Calculations on hexagonal LiScO<sub>2</sub> (space group P-6m2, #187) with DFT-LDA yield a formation energy of -3.23 eV/atom.

With GGA-PBE, we obtain for FeB-type MnB (space group Pnma, #62) (spins ferromagnetic) an average volume per atom of 8.3 Å³/atom. Experimentally, MnB (Pnma) has a volume of 8.59 Å³/atom (300 K, diffraction).

With PET-OMat-S+D3(BJ) (machine-learned potential), we obtain for rhombohedral Y<sub>2</sub>ScAlN<sub>4</sub> (space group R3m, #160) an elastic stiffness constant C<sub>44</sub> of 122.2 GPa.

Calculations on orthorhombic TaNbAsP (space group Imm2, #44) (-1.5% biaxial strain in the (001) plane) with vdW-DF (remark: doubtful: the average over energy may be far from the value at the Fermi level itself, and can even change the other way) yield a density of states within about 0.2 eV of the Fermi energy of 0.161 states/eV per atom.

Calculations on trigonal GaAlNAs (space group P3m1, #156) (+1.5% uniaxial strain along [1-100]) with GGA-PBEsol yield a lattice parameter a of 3.599 Å, a lattice parameter c of 5.979 Å, a density ρ of 4.647 g/cm^3, a nearest-neighbor distance averaged over all atoms of 2.058 Å, a minimum first-shell distance around As of 2.353 Å and a distance from As to its farthest first-shell neighbor of 2.442 Å.

With r2SCAN+D3(BJ), we obtain for ideal β-cristobalite GeO<sub>2</sub> (space group Fd-3m, #227) a calculated minimum direct band gap of 3.467 eV. In the lab, GeO2 (rutile, P42/mnm) shows a band gap of 4.68 eV.

Calculations on monoclinic WZrS<sub>2</sub>Te<sub>2</sub> (space group Pm, #6) with PBE+D3(BJ) yield an average volume per atom of 23.4 Å³/atom.

With GGA-PBEsol, we obtain for orthorhombic Pb<sub>2</sub>YInSe<sub>5</sub> (space group Cmc2<sub>1</sub>, #36) an average volume per atom of 26.7 Å³/atom.

Calculations on zinc-blende InP (space group F-43m) (+1.2% shear strain between [110] and [001]) with GFN1-xTB (tight binding) yield a ΔE vs. the undeformed cell of 0.400 meV per atom and a tangential stress of 0.404 GPa.

With GGA-PBE, we obtain for tetragonal Al<sub>2</sub>AsSb (space group P-4m2, #115) a lowest Γ-point phonon frequency excluding acoustic modes (imaginary reported as negative) of 80.44 1/cm.

Calculations on orthorhombic HfTa<sub>3</sub>Si<sub>4</sub> (space group Pmmm, #47) (at 5 GPa) with GGA-PBEsol yield a distance from Hf to its farthest first-shell neighbor of 2.968 Å and a volumetric strain of -2.722 %.

Calculations on hexagonal MoTe<sub>2</sub> with rVV10 yield an average volume per atom of 26.8 Å³/atom. Experimentally, MoTe2 (P63/mmc) has a volume of 24.96 Å³/atom (diffraction).

Calculations on rhombohedral Fe<sub>3</sub>Co<sub>3</sub>S<sub>8</sub> (space group R-3m, #166) (-1.5% biaxial strain in the (0001) plane) with SevenNet-0 (machine-learned potential) yield an average volume per atom of 14.6 Å³/atom.

With HSEsol, we obtain for hexagonal NaZnP (space group P6<sub>3</sub>mc, #186) a calculated E<sub>g</sub> of 1.33 eV.

With PBE+D3(BJ), we obtain for hexagonal InBNAs (space group P-6m2, #187) a lowest Γ-point phonon frequency excluding acoustic modes (imaginary reported as negative) of -112.0 1/cm.

Calculations on MgCdZn2O4 (space group Ima2) with GGA-PBEsol yield a density ρ of 5.109 g/cm^3, a nearest-neighbor distance averaged over all atoms of 1.978 Å, a lattice parameter a of 6.618 Å, a cell parameter along the b axis of 7.866 Å and a lattice parameter c of 8.278 Å.